{"compound": "PbSi5N8", "space_group": "I-4, #82", "method": "PET-OMat-S (machine-learned potential)", "elastic stiffness coefficient c44 [GPa]": 139.7, "Poisson's ratio (Hill)": 0.277, "longitudinal sound speed in the polycrystalline material [km/s]": 8.518, "polycrystalline transverse sound velocity [km/s]": 4.729, "elastic-constant Debye temperature TD [K]": 706.7}
{"compound": "AlScLaN3", "space_group": "P3m1, #156", "method": "PET-MAD-S 1.6 (machine-learned potential)", "elastic stiffness coefficient c44 [GPa]": 95.42, "Poisson's ratio (Hill)": 0.287, "longitudinal sound speed in the polycrystalline material [km/s]": 6.977, "polycrystalline transverse sound velocity [km/s]": 3.815, "elastic-constant Debye temperature TD [K]": 548.0}
{"compound": "SnPb2Se3", "space_group": "P-3m1, #164", "system": "on the lattice of Pb2SnS3", "method": "SevenNet-0 (machine-learned potential)", "elastic stiffness coefficient c44 [GPa]": 47.10, "Poisson's ratio (Hill)": 0.364, "longitudinal sound speed in the polycrystalline material [km/s]": 3.507, "polycrystalline transverse sound velocity [km/s]": 1.620, "elastic-constant Debye temperature TD [K]": 182.5}
{"compound": "HgLi3", "space_group": "Fm-3m, #225", "method": "revPBE", "elastic stiffness coefficient c44 [GPa]": 28.38, "Poisson's ratio (Hill)": 0.337}
{"compound": "w-InN", "method": "LDA", "elastic stiffness coefficient c44 [GPa]": 46.80, "Poisson's ratio (Hill)": 0.326, "Vickers hardness HV from an empirical formula [GPa]": 7.980, "longitudinal sound speed in the polycrystalline material [km/s]": 5.433, "polycrystalline transverse sound velocity [km/s]": 2.758, "elastic-constant Debye temperature TD [K]": 369.9, "experiment": "Vickers hardness = 11.2 GPa, Debye temperature = 674 K (300 K); InN (P63mc): C44 = 55 GPa (film, grazing-incidence inelastic x-ray scattering)"}
{"compound": "Sr3CoIrO6", "space_group": "R-3c", "method": "CHGNet 0.3.0 (machine-learned potential)", "elastic stiffness coefficient c44 [GPa]": 26.46, "Poisson's ratio (Hill)": 0.349, "longitudinal sound speed in the polycrystalline material [km/s]": 4.421, "polycrystalline transverse sound velocity [km/s]": 2.127, "elastic-constant Debye temperature TD [K]": 296.1}
{"compound": "rutile VO2", "space_group": "P42/mnm", "method": "MACE-MPA-0 (machine-learned potential)", "remark": "doubtful: it relaxed to a cell whose proportions differ from the given one's by over 8%", "elastic stiffness coefficient c44 [GPa]": 84.79, "Poisson's ratio (Hill)": 0.321}
{"compound": "InScLa2O6", "space_group": "P4/mmm, #123", "method": "MACE-MPA-0 (machine-learned potential)", "elastic stiffness coefficient c44 [GPa]": 55.03, "Poisson's ratio (Hill)": 0.293, "longitudinal sound speed in the polycrystalline material [km/s]": 6.361, "polycrystalline transverse sound velocity [km/s]": 3.442, "elastic-constant Debye temperature TD [K]": 474.3}